CrZr₄N₅ (No. 87) by SevenNet-l3i5 (machine-learned potential) (remark: without LO-TO splitting) → highest phonon wavenumber at q = 0 (without LO–TO splitting) 493 cm⁻¹
Zn₂BaAs₂ (No. 62), +1.5% uniaxial strain along [100] by LDA → strain energy 0.635 meV per atom, uniaxial stress (+ tensile, − compressive) 0.806 GPa
ordered Ga₀.₅Al₀.₅N (No. 156) by PBEsol → lowest zone-centre optic mode frequency (negative when imaginary) 181.8 cm⁻¹, mean electronic dielectric constant ε∞ 5.129, zero-frequency electronic refractive index (directional average) 2.265, birefringence (ne − no) 0.040 [measured: Ga0.5Al0.5N (alloy, P63mc): electronic permittivity = 4.4 (film, in the basal plane, infrared ellipsometry)]
cristobalite-type BPO4 (I-4), -0.8% biaxial strain in the (001) plane by PBEsol → unit cell dimension a 4.350 angstrom, unit-cell parameter c 6.703 angstrom, mass per unit volume 2.770 g/cm³, avg. NN distance rNN 1.477 angstrom, min. B–1NN distance 1.465 angstrom, maximum first-shell B–neighbour separation r_max 1.465 angstrom [measured: unstrained BPO4 (high-cristobalite type, I-4): density = 2.802 g/cm³ (X-ray density); unstrained BPO4 (tetragonal, ordered low-cristobalite superstructure, I-4): a = 4.34, c = 6.65 Å (293 K, powder X-ray diffraction with LaB6 standard)]
ordered In₀.₅Ga₀.₅P₀.₅As₀.₅ (No. 156) by PBEsol (remark: without LO-TO splitting) → highest phonon wavenumber at q = 0 (without LO–TO splitting) 337 cm⁻¹
ordered InP₀.₈₇₅As₀.₁₂₅ (No. 146), -2.4% uniaxial strain along [0001] by r2SCAN → cell volume per atom 23.6 Å³/atom
Ge₂Si (No. 44), at 2 GPa by GW (G₀W₀@PBEsol) → theoretical band gap Eg 0.90 eV
wurtzite ZnSe (No. 186), at 2 GPa by r2SCAN → mass per unit volume 5.413 g/cm³, avg. NN distance rNN 2.431 angstrom, mean bond length between the Zn site and its 4 nearest neighbours 2.432 angstrom [measured: ZnSe (wurtzite, P63mc) at ambient pressure: density = 5.266 g/cm³]